{"formula": "SnSi3", "sg": "P-3m1", "case": "-1% biaxial strain in the (10-10) plane", "xc": "PET-OMat-S (machine-learned potential)", "volume [Å³ per atom]": 23.6}
{"formula": "Cu4Nb2TiTa", "sg": "P4mm", "xc": "DFT (PBEsol)", "volume [Å³ per atom]": 14.6}
{"formula": "NbNaO3", "sg": "Pna21", "case": "(001) biaxial strain, ε = +1.5%", "xc": "DFT-LDA", "volume [Å³ per atom]": 11.5, "measured": "unstrained NbNaO3 (Pbcm): volume = 11.88 Å³/atom (diffraction)"}
{"formula": "Cs2GeCl6", "sg": "Fm-3m", "case": "-0.75% biaxial strain in the (001) plane", "xc": "DFT (PBE)", "volume [Å³ per atom]": 31.8, "measured": "unstrained Cs2GeCl6 (Fm-3m): volume = 29.56 Å³/atom (diffraction)"}
{"formula": "PbSnSe2", "sg": "P4/mmm", "xc": "DFT-LDA", "volume [Å³ per atom]": 26.4}
{"formula": "Bi2SnSe4", "sg": "I-4m2", "xc": "PET-OMat-S (machine-learned potential)", "volume [Å³ per atom]": 30.0}
{"formula": "orthorhombic tridymite (SiO2)", "sg": "C2221", "case": "+0.5% [100] uniaxial strain", "xc": "BKS (force field)", "volume [Å³ per atom]": 14.9, "measured": "unstrained SiO2 (C2221): volume = 15.08 Å³/atom (diffraction)"}
{"formula": "Mo2SSe3", "sg": "P3m1", "xc": "PBE+D3(BJ)", "volume [Å³ per atom]": 19.1}
{"formula": "rock-salt GaAs", "sg": "Fm-3m", "xc": "r2SCAN meta-GGA", "volume [Å³ per atom]": 18.9, "measured": "GaAs (F-43m): volume = 22.59 Å³/atom (diffraction)"}
{"formula": "TaWGe2Si2", "sg": "P4mm", "xc": "DFT (PBEsol)", "volume [Å³ per atom]": 14.6}
{"formula": "SnGeSi2O8", "sg": "P2/m", "xc": "rigid-ion Morse (force field)", "volume [Å³ per atom]": 9.4}
{"formula": "matlockite-type SrFCl", "xc": "r²SCAN+D3(BJ)", "volume [Å³ per atom]": 19.5, "measured": "volume = 19.74 Å³/atom (diffraction)"}